ScCdPd<sub>4</sub> (F-43m, cubic), using the ScCdNi<sub>4</sub> cell parameters
functional: PBEsol+DMFT
maximum PM-phase persistent d-shell moment: 0.016 μB
highest instantaneous on-site magnetic moment of the d electrons: 0.676 μB
quasiparticle mass enhancement factor m*/m<sub>b</sub>: 1.031

Cd3MoN4 (Pmn21)
functional: DFT (r2SCAN)
computed E<sub>g</sub>: 1.68 eV

CsCl-type RuAl
functional: PET-OMAD-S (machine-learned potential)
compression modulus: 205 GPa
measured: bulk modulus 208 GPa

SrPbFeBiO6 (F-43m)
functional: vdW-DF
remark: not the ground state; doubtful: it includes the strain energy of another functional's geometry
enthalpy of formation: -1.58 eV/atom

Y<sub>6</sub>AlGaN<sub>2</sub> (Fm-3m, cubic)
functional: PET-OMat-S (machine-learned potential)
Hill shear modulus: 67.32 GPa
E<sub>VRH</sub>: 160.1 GPa
highest Gamma-point phonon wavenumber of the calculated cell: 426.7 cm-1
mixing enthalpy with respect to Pm-3m Y<sub>3</sub>GaN and Pm-3m Y<sub>3</sub>AlN: 0.343 meV/atom
isotropic Poisson ratio (VRH): 0.189
speed of sound (longitudinal, polycrystalline): 5.890 km s⁻¹

Sr<sub>3</sub>MgCo<sub>2</sub>O<sub>6</sub> (C2, monoclinic)
functional: rigid-ion Morse (force field)
remark: not the ground state
atomic volume: 15.7 Å^3/atom

hexagonal-diamond Ge (P6<sub>3</sub>/mmc, hexagonal), biaxially strained by +2.4% in the (11-20) plane, cell otherwise fixed
functional: GFN1-xTB (tight binding)
remark: without LO-TO splitting
top zone-centre optical mode: 218 cm-1
measured: unstrained Ge (4-layer polytype, P63/mmc): highest zone-centre phonon 299 cm⁻¹ (powder, Raman)

PtMnS<sub>4</sub> (P2/m, monoclinic)
functional: r2SCAN+rVV10
remark: not the ground state; doubtful: the gap is so narrow that the bands may be inverted
electron band mass: 0.39 m_e

LuYTl<sub>2</sub>Te<sub>3</sub>S (Pm, monoclinic), using the LaYTl<sub>2</sub>Te<sub>3</sub>S cell parameters
functional: TPSS
computed E<sub>g</sub>: 1.17 eV

RhAg<sub>5</sub> (P4/mmm, tetragonal)
functional: HSEsol
lowest zone-center optical phonon frequency (negative if imaginary): 54.53 cm-1

Mg<sub>2</sub>Zn<sub>2</sub>S<sub>3</sub>Te (Amm2, orthorhombic)
functional: MS-PBEl
computed E<sub>g</sub>: 1.56 eV

MgAg2SnS4 (P-42m), -3% biaxial strain in the (001) plane, other dimensions held
functional: rVV10
computed E<sub>g</sub>: 0.39 eV

LiAgRuH<sub>6</sub> (P-6m2, hexagonal)
functional: DFT (r2SCAN)
density: 3.983 g/cm^3
nearest-neighbor distance averaged over all atoms: 1.776 angstrom
cell length a: 4.696 angstrom
⟨d<sub>NN</sub>⟩ (Ag site, 6-fold coordination): 2.587 angstrom

LaCuOTe (P4/nmm, tetragonal)
functional: hybrid DFT (HSE06)
computed lowest direct bandgap: 2.245 eV
measured: band gap 2.31 eV (293 K, optical absorption edge)

Mg<sub>2</sub>SnGeP<sub>4</sub> (I-4, tetragonal)
functional: DFT-PBEsol
enthalpy of formation: -0.29 eV/atom

In3Al2N5 (R3m)
functional: DFT (r2SCAN)
enthalpy of formation: -0.57 eV/atom

Sb<sub>3</sub>AlNAs<sub>3</sub> (Cm, monoclinic)
functional: DFT-PBEsol
minimum first-shell distance around Al: 1.856 angstrom
first-shell Al bond distance (max.): 1.856 angstrom

inverse Heusler Mn2CoSi (F-43m)
functional: DFT-PBEsol
lowest zone-center optical phonon frequency (negative if imaginary): 249.8 cm-1

Rh<sub>3</sub>Cu<sub>2</sub>In (P4/mmm, tetragonal)
functional: hybrid DFT (HSE06)
remark: doubtful: it includes the strain energy of another functional's geometry
enthalpy of formation: -0.13 eV/atom

Sn2OFI (Cmme)
functional: SevenNet-l3i5+D3(BJ) (machine-learned potential)
atomic volume: 21.6 Å^3/atom

InAl<sub>3</sub>P<sub>2</sub>As<sub>2</sub> (P-4m2, tetragonal), +1% axial strain in the [110] direction
functional: hybrid DFT (HSE06)
computed lowest direct bandgap: 2.014 eV

NaBiTi<sub>2</sub>O<sub>6</sub> (Imm2, orthorhombic), using the NaBiHf<sub>2</sub>O<sub>6</sub> cell parameters
functional: DD-RSH-CAM+SOC
computed E<sub>g</sub>: 4.91 eV
measured: unstrained NaBiTi2O6 (alloy, R3c): band gap 3.26 eV (diffuse reflectance)

NaBeSb (P4/nmm)
functional: DFT-PBEsol
remark: without LO-TO splitting
top zone-centre optical mode: 469 cm-1

NiZnGa (Amm2)
functional: DFT (LDA)
computed E<sub>g</sub>: 0.00 eV